Simulation summary

Within LDA, Al₃ScN₄ (Pm3̄m) is found to have a B_0 of 255 GPa.
3R-copper(I) aluminate (external pressure of 6 GPa) was studied in LDA, where its V/N equals 9.3 Å³/atom. Measurements on CuAlO2 (R-3m) at ambient pressure find a volume of 10.04 Å³/atom (diffraction).